Calculated properties

PET-OMat-S (machine-learned potential) gives PdAl4 intermetallic [#68] (remark: without LO-TO splitting) a highest zone-center phonon of 334 cm⁻¹. GGA-PBEsol gives ordered Si0.5Ge2.5N4 [#6] (strained +1.5% in shear between [010] and [001]) an energy relative to the unstrained cell of 0.597 meV/atom and a shear stress of 1.056 GPa. GGA-PBE predicts that ZnTe (zinc telluride) [#216] ((001) biaxial strain, ε = -1.5%) has a density of 5.517 g/cm³, a mean distance to the nearest neighbour of 2.663 Å, a shortest distance from Zn to its first shell of neighbours of 2.663 Å, a longest distance from Zn to its first shell of neighbours of 2.663 Å and a strain normal to the (001) plane of 1.615 %. When unstrained ZnTe (cubic, F-43m) is measured, the density is 5.51 g/cm³ (298 K). PBE+D3(BJ) gives TaInAs2Cl2 [#6] ((001) biaxial strain, ε = -0.8%) a longest distance from As to its first shell of neighbours of 2.668 Å and a strain normal to the (001) plane of 0.339 %. GGA-PBEsol gives SnZnCu2SSe3 [#8] ((001) biaxial strain, ε = +2%) a longest distance from Sn to its first shell of neighbours of 2.595 Å and a strain normal to the (001) plane of -2.586 %. SevenNet-l3i5 (machine-learned potential) predicts that InLi3Se2 (indium lithium selenide) [#67] has a formation energy of -0.70 eV per atom. PET-MAD-S 1.6 (machine-learned potential) gives SiC [#156] a bulk modulus of 199 GPa. As measured, SiC (phase not stated) has a bulk modulus of 221.14 GPa (ceramic, 298 K, hot-pressed). GGA-PBE gives ScInAlN3 (scandium indium aluminum nitride) [#156] an electron effective mass of 0.53 electron masses. GGA-PBE predicts that Rb2PtCl4 (rubidium platinum chloride) [#123] has a volume of 32.3 Å³ per atom. GGA-PBE gives Si2N2O [Cmc21] (-1% uniaxial strain along [100]) an electron effective mass of 0.45 electron masses. GGA-PBE predicts that AgGa [R-3m] (on the lattice of AgAl) (remark: doubtful) has a mean Fermi velocity of 10.81 10⁵ m/s. HSE predicts that AlN (aluminum nitride) [#205] has a calculated smallest direct gap of 3.490 eV. Measurements on AlN (F-43m) find a smallest direct gap of 5.93 eV (film, spectroscopic ellipsometry). GGA-PBE gives CaNb2O6 [Fm-3m] a density of 4.331 g/cm³, a mean distance to the nearest neighbour of 2.067 Å, a lattice constant a of 7.903 Å and a mean distance from the Nb site to its 6 nearest neighbours of 1.976 Å. Experiment gives CaNb2O6 (fersmite, Pbcn) a density of 4.79 g/cm³ (natural mineral, about 6 wt% rare-earth oxides and 2 wt% TiO2). SevenNet-l3i5 (machine-learned potential) gives Co3Ni2Si10 (cobalt nickel silicide) [#71] ((100) biaxial strain, ε = -2%) a volume of 12.7 Å³ per atom. GGA-PBEsol gives LaScNb2O8 (lanthanum scandium niobium oxide) [#82] (+3% [001] uniaxial strain) a calculated smallest direct gap of 3.536 eV. GGA-PBEsol gives Ca2Bi2O5 (calcium bismuth oxide) [#14] an electron effective mass of 0.79 electron masses. LDA+SOC gives SnS [Imm2] (+1.2% biaxial strain in the (010) plane) (remark: doubtful: so small a gap may close between the k-points) a calculated band gap of 0.08 eV. When unstrained SnS (orthorhombic, Pnma) is measured, the band gap is 1.08 eV (single crystal, 300 K, indirect, optical absorption). PBEsol0 gives ordered CdSn0.5Ge0.5O3 [#146] (at the lattice parameters of Zn2SnGeO6) a calculated band gap of 4.09 eV. GGA-PBEsol predicts that SnFe3Ge2 (tin iron germanide) [#187] (ferromagnetic (0001) sheets with alternating magnetization) has a lattice constant a of 4.963 Å, a lattice constant c of 4.244 Å, a density of 7.913 g/cm³ and a mean distance to the nearest neighbour of 2.476 Å. LDA gives half-Heusler BiNiSc [#216] a Poisson's ratio (Hill average) of 0.269, a longitudinal speed of sound in a polycrystal of 4.748 km/s, a transverse speed of sound in a polycrystal of 2.671 km/s and an elastic Debye temperature of 331.8 K. GGA-PBE gives PbSi4C3Ge2 [#156] a density of states within about 0.2 eV of the Fermi level of 0.169 states/eV per atom. GGA-PBE predicts that FeCo2Ni intermetallic [#25] has a density of 8.678 g/cm³, a mean distance to the nearest neighbour of 2.473 Å, a lattice constant a of 2.503 Å, a lattice constant b of 3.533 Å, a lattice constant c of 5.030 Å and a mean distance from the Fe site to its 12 nearest neighbours of 2.513 Å. GGA-PBEsol gives 2H-InCuO2 [#194] an elastic constant C33 of 337.6 GPa, an elastic constant C44 of 17.88 GPa, a Poisson's ratio (Hill average) of 0.374, a longitudinal speed of sound in a polycrystal of 5.361 km/s, a transverse speed of sound in a polycrystal of 2.404 km/s and an elastic Debye temperature of 337.9 K. PBE+D3 predicts that Ca5ZnO6 [P-6m2] (+3% biaxial strain in the (0001) plane, other dimensions held) has a hole mass (harmonic mean over directions) of 3.467 m_e.